Computed values

When Y2PdAg (P4/mmm, no. 123) (ε_biax = -2% in the (110) plane) is calculated with r2SCAN+SOC, the strain-induced change in total energy is 6.921 meV/atom and the average in-plane normal stress (+ tensile, − compressive) is -2.578 GPa.

When Ti2NbRh3 (P4/mmm, no. 123) is calculated with SevenNet-l3i5 (machine-learned potential), the lowest optical-branch frequency at the BZ center (negative for an imaginary mode) is -58.19 cm^-1.

We ran PET-OMAD-S (machine-learned potential) on ScHgZnAl (F-43m, no. 216) (keeping the ScAgZnAl lattice) (remark: without LO-TO splitting) and found that its highest Γ-point phonon frequency is 237 cm^-1.

When IrAl2 (P-62m) is calculated with HSE, the density of electronic states g(E) within roughly 0.2 eV on either side of the Fermi level is 0.183 states/eV per atom.

When CdGeAsSb (Cc, no. 9) (keeping the CdSnAsSb lattice) is calculated with r²SCAN (remark: without LO-TO splitting), the highest Γ-point phonon frequency is 210 cm^-1.

We ran HISS on zinc gallate (Cmcm, no. 63) and found that its average electron effective mass is 0.28 m₀.

We ran PET-OMAD-S (machine-learned potential) on NbSi3C4 (R3m, no. 160) and found that its formation energy is -0.07 eV atom⁻¹.

When AgZn2BO4 (I-42m) is calculated with r²SCAN, the directional harmonic mean hole mass ⟨1/mh*⟩⁻¹ is 1.445 m₀.

When K2AuBr2Cl2 (Cmmm, no. 65) (ε_biax = -1% in the (001) plane) is calculated with vdW-DF3-opt1, the density of electronic states g(E) within roughly 0.2 eV on either side of the Fermi level is 0.396 states/eV per atom, the strain-induced change in total energy is 0.762 meV/atom and the average in-plane normal stress (+ tensile, − compressive) is -0.436 GPa.

When HZO (Cmmm, no. 65) is calculated with r²SCAN (remark: without LO-TO splitting), the highest Γ-point phonon frequency is 796 cm^-1.

We ran r2SCAN-L on Pb4Be2S3Se3 (C2/m, no. 12) and found that its directional harmonic mean hole mass ⟨1/mh*⟩⁻¹ is 0.434 m₀.

We ran r²SCAN on MgCdTe2 (P-4m2, no. 115) and found that its atomic volume is 34.5 Å³/atom.

When Y2AlInO6 (Cm) (-2% biaxial strain in the (100) plane) is calculated with r2SCAN+rVV10, the strain-induced change in total energy is 9.321 meV/atom and the average in-plane normal stress (+ tensile, − compressive) is -5.993 GPa.

We ran PBEsol+DMFT on Ru6ZnSi (P4/mmm, no. 123) and found that its largest persistent d-electron local moment in the paramagnet is 0.248 μ_B, its maximum instantaneous local moment of a d shell is 1.556 μ_B and its quasiparticle mass enhancement is 1.246.

We ran r²SCAN on Sc3AlO6 (R-3, no. 148) and found that its lowest optical-branch frequency at the BZ center (negative for an imaginary mode) is 175.1 cm^-1, its mean high-frequency relative permittivity is 4.006, its mean long-wavelength refractive index is 2.002 and its optical anisotropy Δn (ne − no) is -0.013.

In experiments on AgCuIn2Se4 (alloy, I-42d), the band gap is 1.14 eV (film, optical absorption). When AgCuIn2Se4 (I-4, no. 82) (at 4 GPa) is calculated with rev-vdW-DF2, the computed energy band gap is 0.00 eV.